## NaScO<sub>2</sub> [I4<sub>1</sub>/amd], point defect Mg<sub>Sc</sub>, site fraction 1/8
DFT-PBEsol results
substitutional energy: 4.70 eV

## InGa<sub>3</sub>As<sub>2</sub>Sb<sub>2</sub> [P3m1], neutral point defect V<sub>As</sub> (next to 4 Ga), (0001)-oriented, in-plane biaxial strain of +1.6%, supercell size 32 atoms
DFT-PBE results
mean outward relaxation of the nearest neighbours around the defect: -0.026 Å
largest displacement of a host atom: 0.642 Å

## SrAgCoAs<sub>2</sub> [P4/nmm], (100) face, 8.7 Å thick film
vdW-DF-C09 results
work function: 3.58 eV

## NaLi3H4 [Pm-3m], neutral Li vacancy, 32-atom cell, from the pure elements
r2SCAN+D3(BJ) results
energy of formation: 3.47 eV

## InAlBi<sub>2</sub> [R-3m], (11-20) face, 6.4 Å thick film
rev-vdW-DF2 results
remark: doubtful: it includes the strain energy of another functional's geometry
γ<sub>surf</sub>: 0.56 J/m^2

## Na<sub>2</sub>LiAg<sub>2</sub>F<sub>5</sub> [Imm2]
vdW-DF results
volume: 14.2 Å3/atom

## SnSiTe [P4/nmm]
rVV10 results
DOS within ~0.2 eV of E<sub>F</sub>: 0.477 states/eV per atom

## Ge3Si2C [P3m1], neutral Si-on-C antisite, 24-atom cell
DFT-r2SCAN results
mean outward relaxation of the nearest neighbours around the defect: 0.261 Å
largest displacement of a host atom: 0.284 Å

## tetragonal caesium superoxide [I4/mmm], (001) face, 14.3 Å thick film
DFT-r2SCAN results
DOS within ~0.2 eV of E<sub>F</sub>: 2.205 states/eV per atom

## ZrTiSi<sub>2</sub> [P2<sub>1</sub>/m], (010) face, 7.3 Å thick film
revPBE results
calculated electronic band gap: 0.00 eV

## Cd2Zn3S3Se2 [R3m], (11-20) surface, 6.0 Å film
DFT-HSE06 results
E<sub>vac</sub> − E<sub>VBM</sub>: 6.60 eV

## YSc [P-6m2], neutral point defect V<sub>Y</sub>, (0001)-oriented, in-plane biaxial strain of -2.4%, supercell size 36 atoms
rVV10 results
DOS within ~0.4 eV of E<sub>F</sub>: 1.718 states/eV per atom

## Hg2Zn3S5 [R3m]
HSEsol results
calculated smallest direct gap: 1.254 eV

## SrMg<sub>2</sub> Laves phase, (10-10) face, 16.7 Å thick film
DFT-PBE results
remark: doubtful: it includes the strain energy of another functional's geometry
γ<sub>surf</sub>: 0.51 J/m^2

## Mg3CdZn2O6 [Pm], neutral Cd-on-Mg antisite (site 1 of 3), 24-atom cell
DFT-PBE results
calculated largest energy gap near the Fermi level: 1.034 eV
calculated HOMO-LUMO energy gap ΔE<sub>HL</sub>: 1.034 eV

## 3C-metallic silver, (110) face, 10.0 Å thick film
rev-vdW-DF2 results
DOS(E<sub>F</sub>): 0.247 states/eV per atom

## SrRuO3 [I4/mcm]
DFT-PBEsol results
formation energy: -1.91 eV per atom

## Sc<sub>2</sub>In<sub>3</sub>Al<sub>2</sub>N<sub>7</sub> [R3m], point defect O<sub>N</sub> (site 2 of 7), 4.76% O substitution
DFT-r2SCAN results
calculated largest energy gap near the Fermi level: 2.028 eV
calculated HOMO-LUMO energy gap ΔE<sub>HL</sub>: 0.000 eV

## ZrMoS<sub>4</sub> [Pmmn], free-standing 2D crystal, 1 ML
PBE+D3(BJ) results
work function: 6.11 eV

## β-SrSi2 [I41/amd]
DFT-PBE results
lattice constant a: 4.465 Å
c-axis lattice parameter: 13.83 Å
measured: a = 4.438, c = 13.83 Å (α-ThSi2 type, high-pressure high-temperature synthesised form, X-ray diffraction)

## B2 MgAu [Pm-3m], (110) surface, 9.2 Å film
DFT (LDA) results
work function: 4.05 eV

## CaSb<sub>2</sub> (calcium diantimonide) [Cmcm], (100) face, 11.4 Å thick film
DFT-r2SCAN results
DOS within ~0.2 eV of E<sub>F</sub>: 0.451 states/eV per atom

## Ti3MoW2Se12 [P-62m]
PBE+D3(BJ) results
D<sub>calc</sub>: 7.038 g/cm^3
average nearest-neighbour interatomic distance: 2.542 Å
lattice constant a: 5.810 Å
c-axis lattice parameter: 12.55 Å
Mo–neighbour distance averaged over the 6 closest atoms: 2.548 Å
W–neighbour distance averaged over the 6 closest atoms: 2.546 Å

## Ba<sub>2</sub>H<sub>3</sub>NO<sub>6</sub> [P-62m], neutral point defect V<sub>O</sub> (3-fold site), supercell size: 24 atoms
PBE0@PBE results
calculated largest energy gap near the Fermi level: 5.329 eV
calculated HOMO-LUMO energy gap ΔE<sub>HL</sub>: 5.329 eV

## Ga<sub>2</sub>Al<sub>2</sub>SiGeO<sub>10</sub> [P1]
DFT-r2SCAN results
remark: doubtful
hole effective mass m<sub>h</sub>* harmonically averaged over directions: 2.767 m0

## zinc-blende ZnS [F-43m], (110) surface, 9.5 Å film
DFT (LDA) results
E<sub>vac</sub> − E<sub>VBM</sub>: 6.27 eV
measured: ionisation energy 7.5 eV ((110) face, photoemission)

## W<sub>3</sub>SiGe<sub>5</sub> [Fmm2], (010) face, 21.2 Å thick film
DFT-PBE results
γ<sub>surf</sub>: 1.59 J/m^2

## LaSi<sub>2</sub>TaO<sub>8</sub> [I-4m2]
SevenNet-0 (machine-learned potential) results
lowest q = 0 optical phonon frequency ν<sub>opt</sub> (minus sign if imaginary): 105.6 cm-1

## Li<sub>2</sub>VAlO<sub>4</sub> [Pmmn], (100) face, 10.1 Å thick film
r2SCAN+D3(BJ) results
largest local magnetic moment (spin contribution): 1.454 μB

## delafossite copper(I) gallium oxide, (11-20) face, 7.4 Å thick film
optB88-vdW results
calculated electronic band gap: 0.52 eV
measured: bulk CuGaO2 (R-3m): band gap 2.55 eV (powder, optical absorption)

## TaNb2WO8 [Cmm2], (010) surface, 7.0 Å film
SevenNet-0 (machine-learned potential) results
γ<sub>surf</sub>: 0.77 J/m^2

## InAl<sub>2</sub>Sb<sub>3</sub> [I-4m2], (100) face, 11.1 Å thick film
DFT-r2SCAN results
electron affinity: 4.13 eV